[HSE06] CsRbBi2S4 in C2, (100) surface, 15.7 Å film: theoretical VBM–CBM gap = 2.51 eV
[HSE06] Ca4Tl4S4BrCl3 in R3m: theoretical VBM–CBM gap = 3.23 eV
[PBEsol+DMFT] CoIn2Cu2 in Fmmm: theoretical VBM–CBM gap = 0.00 eV
[PBEsol+DMFT] Ru2CoNi2Al3 in R3m, No. 160: theoretical VBM–CBM gap = 0.00 eV
[optB88-vdW] AuCu2Zn in I-4m2, No. 119, (100) surface plane, 9.4 Å thick: theoretical VBM–CBM gap = 0.00 eV
[PBEsol] SrZnInGa2 in C2, No. 5: theoretical VBM–CBM gap = 0.00 eV
[HSE06] Co2V2O7 in C2/m, No. 12: theoretical VBM–CBM gap = 2.73 eV
[HISS] InGa3Se4 in Cm: theoretical VBM–CBM gap = 2.01 eV
[HSE06] In5P4Sb in Cm: theoretical VBM–CBM gap = 0.72 eV
[LDA] Mg3Pd2In in P4/mmm, (110) surface, 8.7 Å film: theoretical VBM–CBM gap = 0.00 eV
[HSE06] BaTiO3 in C2/c, (001) surface, 5.9 Å film: theoretical VBM–CBM gap = 4.98 eV [expt.: bulk BaTiO3 (tetragonal, P4mm): band gap 3.2 eV]
[HSE06] V4ZnGeC2 in P-6m2: theoretical VBM–CBM gap = 0.00 eV
[r²SCAN+D3(BJ)] InSnBi in F-43m, No. 216: theoretical VBM–CBM gap = 0.00 eV
[PBEsol] CoCr2Se4 in C2/m, No. 12, (001) surface plane, 10.9 Å thick: theoretical VBM–CBM gap = 0.00 eV
[r²SCAN] TiAs in P213, No. 198, (001) surface plane, 7.5 Å thick: theoretical VBM–CBM gap = 0.00 eV [expt.: bulk TiAs (P63/mmc): band gap 0 eV (metallic, no gap)]
[LDA] CoPt2Ni4 in R3m, No. 160: theoretical VBM–CBM gap = 0.00 eV
[HSE06] Ti2NbSb, (110) film, about 10 Å thick (on the ordered crystal's own axes), with Bi for the outermost Sb: theoretical VBM–CBM gap = 0.00 eV
[PBEsol] Hf4Si3Ge in Pm-3m, No. 221: theoretical VBM–CBM gap = 0.00 eV
[r²SCAN] Sn3ZnO4 in Amm2, No. 38: theoretical VBM–CBM gap = 0.95 eV
[HSE06] FeAl5 in Pmma, No. 51: theoretical VBM–CBM gap = 0.00 eV
[MS-PBEl] Sc2C in P-3m1, No. 164: theoretical VBM–CBM gap = 0.00 eV
[PBEsol] Hf3C2N in P-3m1, No. 164, (10-10) surface plane, 5.6 Å thick: theoretical VBM–CBM gap = 0.00 eV
[HISS] KNaPdSe2 in Cmc21, No. 36, (110) surface plane, 14.3 Å thick: theoretical VBM–CBM gap = 0.19 eV
[OFR2] Cr4Ru in I4/m, No. 87, (100) surface plane, 12.8 Å thick: theoretical VBM–CBM gap = 0.00 eV
[revPBE0] InAl4N5 in I4/m, No. 87: theoretical VBM–CBM gap = 5.64 eV [expt.: Al0.8In0.2N (alloy, P63mc): band gap 4.44 eV (film, in the basal plane, 300 K, spectroscopic ellipsometry)]
[HSE06] Nb8Co in I4/mmm, No. 139, (100) surface plane, 19.2 Å thick: theoretical VBM–CBM gap = 0.00 eV
[HSE12s] Y3Cu2Zn4 in C2/m, No. 12, (001) surface plane, 22.7 Å thick: theoretical VBM–CBM gap = 0.00 eV
[HISS] AcOH in R-3m, (10-10) surface, 3.6 Å film: theoretical VBM–CBM gap = 4.34 eV
[HSE06] Sc3Zn7Ga2 in C2/m, No. 12, (100) surface plane, 12.7 Å thick: theoretical VBM–CBM gap = 0.00 eV
[HSE06] Al2GeO5 in Pnnm, No. 58: theoretical VBM–CBM gap = 5.68 eV
[HISS] Hf2NiAsP in P63/mmc, No. 194, (10-10) surface plane, 6.5 Å thick: theoretical VBM–CBM gap = 0.00 eV
[HSE06] Zr3AuC in Cmcm, (110) surface, 9.7 Å film: theoretical VBM–CBM gap = 0.00 eV